{"compound": "rhombohedral LaNiO₃", "space_group": "No. 167", "method": "MACE-MPA-0 (machine-learned potential)", "volume [Å³/atom]": 11.9, "experimental value": "volume = 11.25 Å³/atom (diffraction)"}
{"compound": "HfNbCSi", "space_group": "P4/mmm", "method": "DFT-PBEsol", "calculated band gap [eV]": 0.00}
{"compound": "tetragonal Ti₂CuAg", "space_group": "No. 123", "method": "DFT-PBE", "remark": "doubtful", "mean Fermi velocity [10⁵ m/s]": 2.973}
{"compound": "tetragonal Li₆BiSb", "space_group": "No. 123", "system": "1:1 superlattice", "method": "DFT (r2SCAN)", "energy of formation [eV/atom]": -0.70}
{"compound": "spinel CdAl2O4", "space_group": "Fd-3m", "method": "PET-OMat-S (machine-learned potential)", "bulk modulus [GPa]": 179}
{"compound": "tetragonal Zn₂SSe", "space_group": "No. 115", "system": "(001) in-plane biaxial strain of -1%", "method": "Stillinger-Weber (force field)", "volume [Å³/atom]": 21.3}
{"compound": "rhombohedral Al₂NP", "space_group": "No. 160", "system": "(0001) in-plane biaxial strain of -0.8%", "method": "vdW-DF-C09", "energy relative to the unstrained cell [meV/atom]": 1.234, "mean in-plane stress, positive in tension [GPa]": -1.571}
{"compound": "tetragonal Ti₂NbRu₃", "space_group": "No. 123", "method": "PET-OMAD-S (machine-learned potential)", "energy of formation [eV/atom]": -0.56}
{"compound": "trigonal AuPd₂In", "space_group": "No. 164", "method": "DFT-PBEsol", "resistivity times mean free path, ρλ (in the basal plane) [10⁻¹⁶ Ω m²]": 9.858, "resistivity times mean free path, ρλ (along c) [10⁻¹⁶ Ω m²]": 14.17, "Poisson's ratio (Hill average)": 0.397, "longitudinal speed of sound in a polycrystal [km/s]": 3.805, "transverse speed of sound in a polycrystal [km/s]": 1.576, "elastic Debye temperature [K]": 207.7}
{"compound": "MgZnO2", "space_group": "R-3m", "system": "+3% biaxial strain in the (0001) plane", "method": "DFT-PBEsol", "lattice constant a [Å]": 3.096, "lattice constant c [Å]": 14.35, "density [g/cm³]": 5.089, "mean distance to the nearest neighbour [Å]": 2.144, "shortest distance from O to its first shell of neighbours [Å]": 2.137, "longest distance from O to its first shell of neighbours [Å]": 2.165}
{"compound": "rhombohedral NaTaN₂", "space_group": "No. 166", "method": "DFT (r2SCAN)", "lattice constant a [Å]": 3.124, "lattice constant c [Å]": 16.88, "density [g/cm³]": 8.098, "mean distance to the nearest neighbour [Å]": 2.205, "experimental value": "a = 3.13, c = 17.013 Å (293 K, powder X-ray diffraction)"}
{"compound": "orthorhombic Li₂SiO₃", "space_group": "No. 36", "method": "PET-OMAD-S (machine-learned potential)", "shear modulus (Hill average) [GPa]": 50.84, "Young's modulus (Hill average) [GPa]": 124.9, "Poisson's ratio (Hill average)": 0.228, "longitudinal speed of sound in a polycrystal [km/s]": 7.545, "transverse speed of sound in a polycrystal [km/s]": 4.476, "elastic Debye temperature [K]": 689.4}
{"compound": "rock-salt CaO", "system": "ε_[001] = -1.5%, uniaxial", "method": "PET-MAD-S 1.6+D3(BJ) (machine-learned potential)", "energy relative to the unstrained cell [meV/atom]": 2.166, "uniaxial stress, positive in tension [GPa]": -3.484}
{"compound": "MgGeN2", "space_group": "P3m1", "system": "+1.6% biaxial strain in the (0001) plane, other dimensions held", "method": "DFT-PBEsol", "mean distance to the nearest neighbour [Å]": 1.890, "shortest distance from Mg to its first shell of neighbours [Å]": 2.008, "longest distance from Mg to its first shell of neighbours [Å]": 2.167}
{"compound": "TaPd2", "space_group": "Immm", "method": "PET-OMAD-S (machine-learned potential)", "remark": "without LO-TO splitting", "top optical phonon [cm-1]": 205}
{"compound": "tetragonal InAl₂P₂As", "space_group": "No. 119", "system": "(001) in-plane biaxial strain of -1.5%", "method": "DFT-PBEsol", "lattice constant a [Å]": 3.950, "lattice constant c [Å]": 17.29, "density [g/cm³]": 3.763, "mean distance to the nearest neighbour [Å]": 2.410, "shortest distance from P to its first shell of neighbours [Å]": 2.374, "longest distance from P to its first shell of neighbours [Å]": 2.519}
{"compound": "monoclinic TaNbP₂", "space_group": "No. 7", "method": "DFT-PBEsol", "volume [Å³/atom]": 15.5}
{"compound": "wurtzite MgSe", "method": "GW (G0W0@PBEsol)", "calculated smallest direct gap [eV]": 4.098, "experimental value": "MgSe (zinc blende, F-43m): band gap = 4.05 eV (300 K)"}
{"compound": "hexagonal AgAlO₂", "space_group": "No. 194", "system": "at a pressure of 8 GPa", "method": "DFT (r2SCAN)", "calculated smallest direct gap [eV]": 3.233}
{"compound": "Hf3NbB8", "space_group": "P6/mmm", "method": "PET-OMAD-S (machine-learned potential)", "bulk modulus [GPa]": 230}
{"compound": "hcp Ag", "system": "ε_[11̄00] = +1%, uniaxial", "method": "CHGNet 0.3.0 (machine-learned potential)", "volume [Å³/atom]": 18.0, "experimental value": "unstrained Ag (P63/mmc): volume = 17.81 Å³/atom (diffraction)"}
{"compound": "α-quartz SiO2", "space_group": "P3121", "system": "+3.6% uniaxial strain along [0001], other dimensions held", "method": "DFT-PBEsol", "energy relative to the unstrained cell [meV/atom]": 3.922, "uniaxial stress, positive in tension [GPa]": 3.086}
{"compound": "rutile SnO₂", "space_group": "No. 136", "system": "at a pressure of 6 GPa", "method": "GW (G0W0@PBE)", "calculated band gap [eV]": 2.81, "experimental value": "SnO2 (P42/mnm) at ambient pressure: band gap = 3.6 eV (bulk)"}
{"compound": "tetragonal NbTaW₂", "space_group": "No. 123", "method": "PET-OMAD-S (machine-learned potential)", "volume [Å³/atom]": 16.5}